DFT results

We ran r²SCAN on Ta9W12SnBi (space group I4/mmm) and found that its mean atomic volume is 17.8 Å³ per atom. We ran r2SCAN+rVV10 on kesterite Ag2CdSnS4 and found that its mean atomic volume is 24.2 Å³ per atom. We ran r²SCAN on Ti2Ir2SnTe (space group P-4m2) and found that its mean atomic volume is 19.4 Å³ per atom. When PbTe23S11O80(SO4) (space group P1) is calculated with r2SCAN+rVV10, the mean atomic volume is 14.2 Å³ per atom. We ran r²SCAN on BaPdCl6 (space group R-3) and found that its mean atomic volume is 25.1 Å³ per atom. When antiperovskite Sr3SbN (space group Pm-3m) is calculated with r2SCAN+rVV10, the mean atomic volume is 27.5 Å³ per atom. We ran HSEsol on ordered Hf0.25Zr0.75SnO3 (space group P1) and found that its mean atomic volume is 13.7 Å³ per atom. When Ba3PO2N2H (space group P21/c) is calculated with r²SCAN, the mean atomic volume is 17.3 Å³ per atom. When Mn2As (space group F-43m) is calculated with r²SCAN, the mean atomic volume is 16.1 Å³ per atom. When Mn2As (P4/nmm) is measured, the volume is 14.86 Å³/atom (diffraction). We ran r2SCAN+rVV10 on PbS3 (space group P-421m) and found that its mean atomic volume is 22.0 Å³ per atom. We ran r²SCAN on KNaLa14Ge7Te8 (space group R3m) and found that its mean atomic volume is 33.4 Å³ per atom. When Mg2CdAs2 (space group P63mc) (NM calculation) is calculated with r²SCAN, the mean atomic volume is 24.4 Å³ per atom.